NaY(SeO4)2 (I-4) by HSE → calculated energy gap 5.73 eV
triclinic Mn<sub>16</sub>AuCr<sub>7</sub>O<sub>32</sub> (P-1, no. 2) by HSE → calculated energy gap 2.34 eV
tetragonal Cr<sub>2</sub>TaO<sub>6</sub> (P4<sub>2</sub>/mnm, no. 136) by r²SCAN → calculated energy gap 0.00 eV
trigonal Tl<sub>2</sub>HfF<sub>6</sub> (P-3m1, no. 164) by HSE → calculated energy gap 6.04 eV
X2-Sc<sub>2</sub>SiO<sub>5</sub> by PBE0 → calculated energy gap 7.22 eV
LiNbO3-type LiTaO<sub>3</sub> by HSE → calculated energy gap 5.46 eV; vs observed: band gap 4.7 eV
tetragonal Nd<sub>2</sub>SnTe (I4<sub>1</sub>/amd, no. 141) by HSE (remark: 4f levels left out) → calculated energy gap 0.00 eV
hexagonal Pb<sub>6</sub>GeO<sub>8</sub> (P6<sub>3</sub>mc, no. 186) by r²SCAN → calculated energy gap 2.88 eV
cubic HeV<sub>8</sub>C<sub>8</sub> (F-43m, no. 216), ISPIN = 1 by r²SCAN → calculated energy gap 0.00 eV
Hg2GeSiP4 (I-4), start: r²SCAN by GW (G₀W₀@r2SCAN) → calculated energy gap 1.45 eV
monoclinic CuGeSiAs<sub>3</sub> (Cm, no. 8) by HSE → calculated energy gap 0.00 eV
rhombohedral Ba<sub>16</sub>NiGe<sub>16</sub>Si<sub>15</sub> (R3, no. 146) by HSE → calculated energy gap 0.00 eV
cubic Sm<sub>2</sub>Sn<sub>2</sub>O<sub>7</sub> (Fd-3m, no. 227), start: r²SCAN by GW (G₀W₀@r2SCAN) (remark: 4f levels left out) → calculated energy gap 5.07 eV
CaTe (Pm-3m) by r2SCAN+rVV10 → calculated energy gap 0.18 eV; vs observed: CaTe (Fm-3m): optical gap 4.1 eV
θ-Al<sub>2</sub>O<sub>3</sub> by an optimally tuned hybrid → calculated energy gap 8.41 eV; vs observed: band gap 7.4 eV (θ)
skippenite (Bi2TeSe2) (R-3m) by HSE (remark: without spin-orbit coupling) → calculated energy gap 1.05 eV; vs observed: Bi2TeSe2 (alloy, R-3m): band gap 0.25 eV (ARPES at 10-80 K)
tetragonal Cu<sub>2</sub>HgGeTe<sub>4</sub> (I-42m, no. 121) by HSE06+D3 → calculated energy gap 0.49 eV
orthorhombic PrTh<sub>3</sub>As<sub>4</sub> (Cmmm, no. 65) by r2SCAN+rVV10 (remark: 4f levels left out) → calculated energy gap 0.00 eV
CdGeP<sub>2</sub> chalcopyrite by DD-r2SCANH with spin-orbit coupling → calculated energy gap 1.70 eV; vs observed: band gap 1.8 eV
orthorhombic Y<sub>2</sub>PtS (Cmcm, no. 63) by r²SCAN → calculated energy gap 0.00 eV
monoclinic BaGa<sub>2</sub>As<sub>2</sub> (P2<sub>1</sub>/c, no. 14) by HSE → calculated energy gap 1.72 eV
tetragonal Ba<sub>3</sub>Y<sub>2</sub>O<sub>6</sub> (I4/mmm, no. 139) by HSE → calculated energy gap 3.99 eV
triclinic Cu<sub>8</sub>SnSi<sub>3</sub>S<sub>12</sub> (P1, no. 1) by B3LYP → calculated energy gap 1.89 eV
orthorhombic Sr<sub>2</sub>Si by HSE → calculated energy gap 0.79 eV